DFT results

At the SevenNet-0 (machine-learned potential) level, rhombohedral BiCa2ScO6 (R3, rhombohedral) (remark: without LO-TO splitting) shows a highest zone-center phonon of 617 cm-1.
At the GGA-PBEsol level, cubic AuBa2 (Fm-3m, cubic) shows a volume of 39 Å³/atom.
According to HSE06 hybrid DFT, MgCu2VTe4 (I-42m) (on the lattice of MgCu2SnTe4) has a theoretical band gap of 0.0 eV.
According to HSE06 hybrid DFT, Ba4Zn2AsP3 (Cm) has a mean distance from As to its 2 nearest neighbours of 2.612 Å and a mean distance from P to its 2 nearest neighbours of 2.509 Å.
At the HSE06 hybrid DFT level, tetragonal WCr3Sb8 (P422, tetragonal) shows a density of states within about 0.4 eV of the Fermi level of 0.410 states/eV per atom, a spin polarisation near the Fermi level of 19.48 %, a largest spin moment on one atom of 4.154 μB and an energy of mixing from CrSb2 and WSb2 in the I4/mcm structure of -40.46 meV/atom.
At the MACE-MPA-0+D3(BJ) (machine-learned potential) level, hexagonal-diamond Ge (+1.5% shear strain between [0001] and [11-20]) shows an energy relative to the unstrained cell of 0.679 meV/atom and a shear stress of 0.628 GPa.
According to r2SCAN meta-GGA, tetragonal Ni2FeMgC (P4/mmm, tetragonal) (remark: doubtful) has a lowest optical phonon at the zone centre (negative if imaginary) of 154.7 cm⁻¹.
At the GGA-PBEsol level, rhombohedral ZnMg3Si2S8 (R-3m, rhombohedral) shows a longitudinal speed of sound in a polycrystal of 6.829 km/s, a transverse speed of sound in a polycrystal of 3.677 km/s and an elastic Debye temperature of 463.7 K.
At the HSE06 hybrid DFT level, monoclinic Hg2Cu4SiGeS8 (Pm, monoclinic) (-0.5% uniaxial strain along [100]) shows a theoretical band gap of 1.5 eV.
At the PBEsol+D3(BJ) level, monoclinic BiSbSeTe2 (P2/m, monoclinic) shows a theoretical band gap of 0.0 eV.
At the evGW0@PBEsol level, chalcopyrite ZnSiN2 (at 2.5 GPa) shows a theoretical smallest direct gap of 4.885 eV.
According to GGA-PBEsol, MgAu2Zn (P4/mmm) has a formation energy of -0.4 eV/atom.
At the GAM level, tetragonal PtTi2 (I4/mmm, tetragonal) shows a density of states within about 0.2 eV of the Fermi level of 0.622 states/eV per atom, a mean Fermi velocity of 4.495 10⁵ m/s, a Drude plasma energy (mean over directions) of 4.723 eV, a Drude plasma energy (in the basal plane) of 5.107 eV, a Drude plasma energy (along c) of 3.841 eV and a resistivity times mean free path, ρλ (mean over directions) of 10.84 10⁻¹⁶ Ω m².
At the HSE06 hybrid DFT level, orthorhombic Ta2AlLuO8 (Imm2, orthorhombic) shows a theoretical band gap of 4.5 eV.
According to HSE06 hybrid DFT, MoSnS3Se (C2/m) has a density of states within about 0.4 eV of the Fermi level of 0.365 states/eV per atom.
According to HISS, monoclinic AlGa2InN2P2 (Pm, monoclinic) has a volume of 16 Å³/atom.
At the r2SCAN meta-GGA level, monoclinic NbWGe2Si2 (Cm, monoclinic) shows a density of 8.934 g/cm³, a mean distance to the nearest neighbour of 2.653 Å, a lattice constant a of 8.785 Å, a lattice constant b of 3.299 Å, a lattice constant c of 6.613 Å and a β of the conventional cell of 111.9 °.
At the r2SCAN meta-GGA level, AlGaNb2O8 (Cm) shows a formation energy of -2.8 eV/atom.
According to AM05, tetragonal ordered In0.5Al0.5P (P-4m2, tetragonal) (+1% biaxial strain in the (001) plane) has a theoretical band gap of 1.6 eV. Measurements on In0.5Al0.5P (zincblende random alloy, F-43m) find a smallest direct gap of 2.6 eV (film, low-temperature optical absorption).
At the r2SCAN meta-GGA level, tetragonal TaZrSi (I4/mmm, tetragonal) (+3% shear strain between [001] and [100]) shows a lowest optical phonon at the zone centre (negative if imaginary) of 133.2 cm⁻¹.
At the PET-OMat-S (machine-learned potential) level, monoclinic Zn2CdMgBa2Se6 (C2/m, monoclinic) shows a formation energy of -1.2 eV/atom.
According to GGA-PBEsol, orthorhombic TlK2Cl3 (Immm, orthorhombic) (+1% biaxial strain in the (100) plane) has a theoretical band gap of 3.8 eV.
According to r²SCAN+SOC, orthorhombic GaMoHf (Imma, orthorhombic) has a density of states within about 0.2 eV of the Fermi level of 0.640 states/eV per atom.
At the r2SCAN meta-GGA level, hexagonal IrCsTe2 (P63/mmc, hexagonal) shows a volume of 31 Å³/atom.